Computed values

TaMoCo6 [P-6m2], -2.25% biaxial strain in the (0001) plane, other dimensions held
functional: PET-OMat-S (machine-learned potential)
strain energy per atom: 22.45 meV atom⁻¹
mean in-plane stress σ∥ (positive = tensile): -14.49 GPa

NaMgAs [P4/nmm], +1.2% biaxial strain in the (001) plane
functional: PBE+D3(BJ)
theoretical band gap: 1.12 eV

hexagonal-diamond germanium
functional: LDA
atomic volume: 21.8 Å3/atom
measured: Ge (Fd-3m): volume 22.64 Å³/atom (298 K, diffraction)

LaBO3 [Pnma], at 3 GPa
functional: r2SCAN
theoretical smallest direct gap: 5.571 eV